Simulation summary

DFT-r2SCAN run on 3R beta-In2Se3 finished: optical dielectric constant = 10.21 [measured: In2Se3 (phase not stated): electronic permittivity 9.53]
DFT-r2SCAN run on V12P7 in P-6 finished: volumetric mass density = 5.75 g cm⁻³, formation energy with respect to competing phases = -16 meV atom⁻¹, atomization energy per atom = 5.11 eV atom⁻¹, density of states at the Fermi energy = 0.49 per eV per atom [measured: V12P7 (anti-Th7S12 type, P63/m): density 5.6 g/cm³ (X-ray diffraction)]
DFT-r2SCAN run on GaPd in P213 finished: average volume per atom = 14.8 Å^3/atom [measured: volume 14.68 Å³/atom (295 K, diffraction)]
r²SCAN, for the best-conducting or the mean polarisation run on Sn4NiLu in Cmcm finished: energy of the lowest-lying plasmon mode for the most conducting or the mean polarization = 14.53 eV